Task: estimate the PBE result for intermetallic Ni5AgSn2 in Amm2.
Answer: near-Fermi-level density of states (DOS, window half-width ≈ 0.2 eV) 0.614 states/eV per atom

Task: estimate the PBEsol result for tetramanganese nitride (Mn4N) in Pm-3m (remark: doubtful).
Answer: near-Fermi-level density of states (DOS, window half-width ≈ 0.2 eV) 0.967 states/eV per atom, DOS spin polarization near E_F 59.81 % and largest on-site spin moment 3.047 μB
In experiments on it, the ordered moment is 3.53 μB (antiperovskite, powder, for Mn, 300 K, corner site Mn(I), neutron diffraction).

Q: What does PBEsol give for a sheet of As2Te3?
A: The ionization potential (IP) is 4.84 eV.

Q: What does PBE give for a free-standing 2D crystal of W2Se3S (isotropic in-plane strain of +1%)?
A: The energy relative to the unstrained structure is 2.868 meV atom⁻¹ and the mean in-plane stress (σ_xx + σ_yy)/2 (negative in compression) is 1.443 N/m.

Task: estimate the SCAN result for Heusler LiAg2In in Fm-3m.
Answer: near-Fermi-level density of states (DOS, window half-width ≈ 0.2 eV) 0.260 states/eV per atom and avg. Fermi velocity v_F 13.19 10⁵ m/s

Task: estimate the PBE result for intermetallic YV4Tl8 in I4/mmm.
Answer: magnetic moment 0.00 μB per atom

Task: estimate the LDA result for chromium diantimonide (CrSb2) in Fdd2 (+3% (010) biaxial strain).
Answer: magnetic moment 0.00 μB per atom
In experiments on unstrained CrSb2 (I4/mcm), the saturation moment per atom is 0.4 μB (saturation moment).

Task: estimate the LDA result for hafnium zirconium nitride (Hf3Zr2N5) in R-3m.
Answer: formation enthalpy -2.20 eV per atom

Q: What does WC give for niobium (Nb) (-1.5% (001) biaxial strain)?
A: The near-Fermi-level density of states (DOS, window half-width ≈ 0.2 eV) is 1.450 states/eV per atom and the avg. Fermi velocity v_F is 5.775 10⁵ m/s.

Task: estimate the MACE-MPA-0 (machine-learned potential) result for ScB2As3 in P-3m1 (remark: doubtful: it includes the strain energy of another functional's geometry).
Answer: formation enthalpy 0.06 eV per atom

Q: What does r²SCAN give for CdZn3S3Se in Cm (-0.8% (001) biaxial strain)?
A: The total (electronic + ionic) dielectric constant is 8.8.

Task: estimate the LDA result for GeBi2Sb2Se7 in P3m1 (remark: doubtful: it includes the strain energy of another functional's geometry).
Answer: formation enthalpy -0.28 eV per atom

Task: estimate the HSEsol result for molybdenum vanadium rhenium sulfide (Mo2VReS8) in P-6m2.
Answer: calculated electronic band gap 0.00 eV

Q: What does HSE06@PBE give for magnesium zinc oxide (Mg2ZnO3) in P-6m2?
A: The calculated minimum vertical band gap is 4.269 eV.

Task: estimate the PBE result for Pt3ZnO4 in Pm-3n (on the lattice of Pd3ZnO4).
Answer: average nearest-neighbor distance 2.089 Å and mean distance between the platinum site and the 4 closest atoms 2.032 Å

Task: estimate the PBEsol result for zirconium ruthenium carbide (ZrRuC) in P-62m (+2.4% (11-20) biaxial strain, out-of-plane dimension fixed).
Answer: near-Fermi-level density of states (DOS, window half-width ≈ 0.2 eV) 0.502 states/eV per atom